Calculated properties

Hf4CuGa (space group P4/mcc) by r²SCAN → volume 19.1 Å³/atom
KSi2O4(OH) (space group C2/m) by r²SCAN → nearest neighbours (H–O) 1.09 Å, nearest neighbours (Si–O) 1.58 Å, nearest neighbours (K–O) 2.66 Å
rock-salt EuTe by r2SCAN+rVV10 → elastic constant (C11) 103 GPa, elastic constant (C12) 4.9 GPa, elastic constant (C44) 17.1 GPa [measured: C11 = 93.6 GPa (single crystal, 77.6 K, ultrasonic velocities), C12 = 6.7 GPa (77.6 K), C44 = 16.3 GPa (77.6 K)]
IrAsSe (space group Pca2_1) by r²SCAN → gap slope with pressure -3.9 meV/GPa, calculated gap slope with log volume 0.65 eV, calculated least direct gap slope with log volume -3.96 eV, hydrostatic bulk modulus 166 GPa
Na3GaP2 (space group Ibam) by r²SCAN → bulk over shear modulus 1.88, longitudinal sound speed 4.33 km/s, transverse sound speed 2.42 km/s, mean sound speed 2.69 km/s, Debye temperature 283 K, minimum lattice thermal conductivity 0.64 W/(m K)
Rb2Cr2UO10 (space group P-1) by r²SCAN → electron density of states mass 27 m_e, effective density of conduction states at 300 K 3.4e+21 per cm³, distance to the next conduction band 0.00 eV, hole density of states mass 15 m_e, effective density of valence states at 300 K 1.4e+21 per cm³, distance to the next valence band 0.03 eV
CaMg3Ga4 (space group P4/mmm) by r²SCAN → width of hyperbolic range 0.00 eV, mean interband ε2 from 800 to 2500 nm 57
Rb4CePa3O12 (space group Im-3m) by r²SCAN → interband ε2 (0.5 eV) 0.32, interband ε2 (0.75 eV) 0.12, interband ε2 (1 eV) 0.12, interband ε2 (1.25 eV) 0.13, interband ε2 (1.5 eV) 0.79, interband ε2 (2 eV) 0.18
GdRhTe (space group F-43m), 155Gd Mössbauer effect by r²SCAN → isomer shift against a source in SmPd3 (Gd) 0.43 mm/s, quadrupole coupling (Gd) 0.00 mm/s
Pt2B (space group P2_1/c) by r²SCAN → nearest neighbours (Pt–B) 2.17 Å
Y3Mg3Rh2Ir (space group P-62m) by r²SCAN → colour CIELAB (L*) 80, colour CIELAB (a*) 0.00, colour CIELAB (b*) 2, colour CIELAB (C*) 2
ScRu4ZnGa2 (space group P4/mmm) by r²SCAN → colour CIELAB (L*) 70, colour CIELAB (a*) 6, colour CIELAB (b*) -7, colour CIELAB (C*) 9
La(CN2)Br (space group P21/m) by r²SCAN → electrons per atom (filled shells, La 5d) 1.3, band centre from the valence band top (filled shells, La 5d) -2.90 eV, electrons per atom (filled shells, La 4f) 0.2, band centre from the valence band top (filled shells, La 4f) -1.68 eV, electrons per atom (filled shells, C 2p) 1.9, band centre from the valence band top (filled shells, C 2p) -4.50 eV
C16H12Cd3N2O16 (space group P-1) by r2SCAN+rVV10 → electrons per atom (filled shells, N 2p) 3.6, band centre from the valence band top (filled shells, N 2p) -4.17 eV, electrons per atom (filled shells, H 1s) 0.5, band centre from the valence band top (filled shells, H 1s) -6.08 eV, electrons per atom (filled shells, Cd 4d) 10, band centre from the valence band top (filled shells, Cd 4d) -5.79 eV
KAgMgCl6 (space group C2) by r2SCAN+rVV10 shifted to the HSE06 gap → refractive index at 589 nm (along b) 0.49, refractive index at 589 nm (at 40° from c) 0.79, refractive index at 589 nm (at 34° from a) 1.57
Ba2Rh3 (space group Fdd2) by r²SCAN → electrons per atom (filled shells, Ba 5p) 5.9, band centre from the Fermi level (filled shells, Ba 5p) -13.27 eV, electrons per atom (filled shells, Rh 4d) 8.5, band centre from the Fermi level (filled shells, Rh 4d) -1.94 eV
LaNiRhSbP (space group P4/nmm) by r²SCAN → electrons per atom (filled shells, Rh 4d) 8.3, band centre from the Fermi level (filled shells, Rh 4d) -3.16 eV, electrons per atom (filled shells, Sb 5s) 1.5, band centre from the Fermi level (filled shells, Sb 5s) -10.05 eV, electrons per atom (filled shells, Sb 5p) 3.6, band centre from the Fermi level (filled shells, Sb 5p) -3.58 eV
ordered Hf2.5Ti0.5In (space group I4/mmm) by r²SCAN → electrons per atom (filled shells, In 5p) 2.3, band centre from the Fermi level (filled shells, In 5p) -3.04 eV
Cs2RbMo3F12 (space group R-3m) by r2SCAN+U → quadrupole coupling size (Rb) 19.6 MHz, highest NQR line (Rb) 9.82 MHz, field gradient Vzz (Mo) -12.0 ×10²¹ V/m², field gradient's asymmetry (Mo) 0.16, quadrupole coupling size (Mo) 6.40 MHz, highest NQR line (Mo) 1.91 MHz
HgV2(P2O7)2 (space group P-1) by r2SCAN+U shifted to the HSE06 gap → refractive index at long wavelengths 1.77, electronic permittivity 3.13, refractive index at 589 nm 1.81, birefringence at long wavelengths 0.085, birefringence at 589 nm 0.097, onset of direct absorption at 1 per μm 2.73 eV
Sc5Mg2Ir2Pd (space group P4/mbm) by r²SCAN → electrons per atom (filled shells, Sc 3d) 1.9, band centre from the Fermi level (filled shells, Sc 3d) -1.99 eV, electrons per atom (filled shells, Ir 5d) 8.2, band centre from the Fermi level (filled shells, Ir 5d) -2.87 eV, electrons per atom (filled shells, Pd 4d) 9.3, band centre from the Fermi level (filled shells, Pd 4d) -3.53 eV
Y3Ni2Pd (space group P4/mmm) by r²SCAN → permittivity at 633 nm (ε1) -3.2, permittivity at 633 nm (ε2) 10
Na2UTe2O10 (space group C2/m) by r²SCAN → distance to the next valence band 0.00 eV
Mn2SiO5 (space group Pnnm) by r2SCAN+U → electron mass (along c) 7.5 m_e, electron mass (along a) 11 m_e, electron mass (along b) 30 m_e